{"compound": "wurtzite SiGe", "space_group": "P63mc", "system": "(0001) in-plane biaxial strain of +1.2%", "method": "r2SCAN meta-GGA", "unit cell dimension a [Å]": 3.950, "unit-cell parameter c [Å]": 6.434, "density [g cm⁻³]": 3.847, "average nearest-neighbor distance [Å]": 2.417, "shortest Si–neighbor distance in the first coordination shell [Å]": 2.417, "maximum distance from Si to its first-shell neighbors [Å]": 2.418}
{"compound": "Ge5Si", "space_group": "Imm2", "system": "-0.75% biaxial strain in the (001) plane", "method": "optB86b-vdW", "V/N [Å³ per atom]": 23.0}
{"compound": "TiSi2 (titanium disilicide)", "space_group": "Fm-3m", "method": "PW91", "total DOS at the Fermi energy [states/eV per atom]": 1.368, "mean Fermi speed [10⁵ m/s]": 3.128}
{"compound": "HfPtS4", "space_group": "P2/m", "system": "(100) in-plane biaxial strain of -3.6%", "method": "SevenNet-0+D3(BJ) (machine-learned potential)", "lowest ω_opt(Γ) (< 0 if imaginary) [cm^-1]": 37.56}
{"compound": "stishovite (SiO2)", "space_group": "P42/mnm", "method": "r2SCAN meta-GGA", "formation energy per atom [eV atom⁻¹]": -2.92, "expt.": "formation enthalpy = -874.4 kJ/mol (stishovite, 298 K)"}
{"compound": "TaVSe2", "space_group": "R-3m", "method": "DFT (PBEsol)", "remark": "doubtful", "density of electronic states g(E) within roughly 0.2 eV on either side of the Fermi level [states/eV per atom]": 1.129, "mean Fermi speed [10⁵ m/s]": 3.269}
{"compound": "hexagonal close-packed nickel", "system": "(0001) in-plane biaxial strain of -1.5%", "method": "DFT (PBE)", "magnetic moment per atom [μ_B/atom]": 0.65, "expt.": "unstrained Ni (fcc, Fm-3m): saturation moment per atom = 0.606 μB (0 K)"}
{"compound": "Mn2OS", "space_group": "R-3m", "system": "spins alternating (10-10) planes", "method": "DFT-LDA", "density of electronic states g(E) within roughly 0.4 eV on either side of the Fermi level [states/eV per atom]": 0.489, "highest spin magnetic moment among all atomic sites [μ_B]": 4.252, "total energy relative to the ferromagnetically initialized calculation [meV per Mn atom]": 6.60}
{"compound": "Hf2CB", "space_group": "R-3m", "system": "fixed Hf2CN cell", "method": "r2SCAN meta-GGA", "density of electronic states g(E) within roughly 0.2 eV on either side of the Fermi level [states/eV per atom]": 0.356, "mean Fermi speed [10⁵ m/s]": 6.685}
{"compound": "ScPb2TaSe6", "space_group": "Fm-3m", "method": "SevenNet-l3i5 (machine-learned potential)", "lowest ω_opt(Γ) (< 0 if imaginary) [cm^-1]": -90.69}
{"compound": "Ga3YN4", "space_group": "P-43m", "system": "fixed Ga3InN4 cell", "method": "PET-MAD-S 1.6 (machine-learned potential)", "shear modulus (VRH average) [GPa]": 61.82, "Hill-averaged Young's modulus [GPa]": 167.6, "elastic modulus C11 [GPa]": 244.9, "elastic modulus C12 [GPa]": 166.6, "elastic modulus C44 [GPa]": 83.98, "ν_VRH": 0.355}
{"compound": "Pt3In", "space_group": "Pm-3m", "system": "fixed Pt3Ag cell", "method": "DFT-LDA", "ν_VRH": 0.357, "longitudinal acoustic velocity (polycrystalline average) [km s⁻¹]": 4.733, "transverse elastic wave velocity in the polycrystal [km s⁻¹]": 2.235, "θ_D from the mean sound velocity [K]": 303.3, "expt.": "unstrained Pt3In (Cu3Au type, Pm-3m): Debye temperature = 272 K (calorimetric, extrapolated to 0 K)"}
{"compound": "Sc6In2CN", "space_group": "Fm-3m", "method": "PET-OMat-S (machine-learned potential)", "formation energy per atom [eV atom⁻¹]": -0.93}
{"compound": "MnFe2", "space_group": "P-3m1", "method": "MEAM (force field)", "remark": "without LO-TO splitting", "highest phonon wavenumber at q = 0 (without LO–TO splitting) [cm^-1]": 226}
{"compound": "WMo3Se12", "system": "2D slab", "method": "DFT (PBEsol)", "average nearest-neighbor distance [Å]": 2.378, "vertical height h between the lowest and highest atoms [Å]": 7.755, "unit cell dimension a [Å]": 4.774, "b-axis length [Å]": 9.729, "mean radius of the first coordination shell around the selenium site [Å]": 2.464}
{"compound": "K2MoCl3Br3", "space_group": "R3m", "method": "MACE-MPA-0 (machine-learned potential)", "remark": "without LO-TO splitting", "highest phonon wavenumber at q = 0 (without LO–TO splitting) [cm^-1]": 299}
{"compound": "AuBiSe2", "space_group": "P3m1", "method": "PET-OMAD-S (machine-learned potential)", "remark": "without LO-TO splitting", "highest phonon wavenumber at q = 0 (without LO–TO splitting) [cm^-1]": 163}
{"compound": "Ce3SnO8", "space_group": "C2/m", "method": "MACE-MPA-0+D3(BJ) (machine-learned potential)", "shear modulus (VRH average) [GPa]": 61.44, "Hill-averaged Young's modulus [GPa]": 166.0, "ν_VRH": 0.351, "longitudinal acoustic velocity (polycrystalline average) [km s⁻¹]": 6.105, "transverse elastic wave velocity in the polycrystal [km s⁻¹]": 2.923, "θ_D from the mean sound velocity [K]": 418.0}
{"compound": "InGa4As5", "space_group": "Imm2", "system": "-1% biaxial strain in the (001) plane", "method": "GFN1-xTB (tight binding)", "V/N [Å³ per atom]": 24.0}
{"compound": "Ge8Se3Te5", "space_group": "Cm", "system": "+1.5% biaxial strain in the (001) plane", "method": "HSE06@PBE", "computed lowest direct band-gap energy E_dir [eV]": 0.731}
{"compound": "L10 NiPt", "space_group": "P4/mmm", "method": "RPBE", "magnetic moment per atom [μ_B/atom]": 0.57, "expt.": "Ni0.5Pt0.5 (alloy, Fm-3m): saturation moment per atom = 0.22 μB (average moment per atom)"}
{"compound": "wurtzite zinc(II) sulfide", "space_group": "P63mc", "method": "WC", "effective mass of electrons [m0]": 0.17, "expt.": "electron mass = 0.28 m_e (experimental value quoted from Madelung's 1992 compilation)"}
{"compound": "Ag2MgC2O6", "space_group": "R-3", "method": "MACE-MPA-0 (machine-learned potential)", "V/N [Å³ per atom]": 11.7}
{"compound": "TiSnS2Se2", "space_group": "P2/m", "system": "(100) in-plane biaxial strain of -1%", "method": "optB88-vdW", "density of electronic states g(E) within roughly 0.2 eV on either side of the Fermi level [states/eV per atom]": 0.273, "E_strain [meV per atom]": 1.822, "direction-averaged in-plane stress σ_ip (positive for tension) [GPa]": -1.252}
{"compound": "Cr2O5 (dichromium pentoxide)", "space_group": "Pmmn", "method": "rev-vdW-DF2", "remark": "doubtful", "unit cell dimension a [Å]": 3.551, "b-axis length [Å]": 11.05, "unit-cell parameter c [Å]": 4.558, "density [g cm⁻³]": 3.418, "average nearest-neighbor distance [Å]": 1.683}
{"compound": "LuInN2", "space_group": "P3m1", "method": "PET-OMAD-S (machine-learned potential)", "remark": "without LO-TO splitting", "highest phonon wavenumber at q = 0 (without LO–TO splitting) [cm^-1]": 529}
{"compound": "LiNbO2 (lithium niobite)", "space_group": "P63/mmc", "system": "+1% (0001) biaxial strain, out-of-plane dimension fixed", "method": "HSE06@PBE", "computed lowest direct band-gap energy E_dir [eV]": 2.303}
{"compound": "HfTi3O8", "space_group": "Pm", "system": "+2% biaxial strain in the (001) plane", "method": "DFT (PBEsol)", "V/N [Å³ per atom]": 17.6}
{"compound": "chalcopyrite MgSiN2", "space_group": "I-42d", "method": "r2SCAN meta-GGA", "remark": "doubtful: it includes the strain energy of another functional's geometry", "ΔE (vs. Pna21 phase) [meV per atom]": 33.10}
{"compound": "Ba4HfZrTi2O12", "space_group": "Amm2", "system": "+1% biaxial strain in the (100) plane", "method": "DFT (PBE)", "E_strain [meV per atom]": 2.169, "direction-averaged in-plane stress σ_ip (positive for tension) [GPa]": 2.396}
{"compound": "luzonite Ga3AlAs4", "system": "(001) in-plane biaxial strain of +1.2%", "method": "GFN1-xTB (tight binding)", "V/N [Å³ per atom]": 23.7}
{"compound": "In2GaAs2Sb", "space_group": "P-3m1", "method": "DFT (PBE)", "lowest ω_opt(Γ) (< 0 if imaginary) [cm^-1]": 48.81}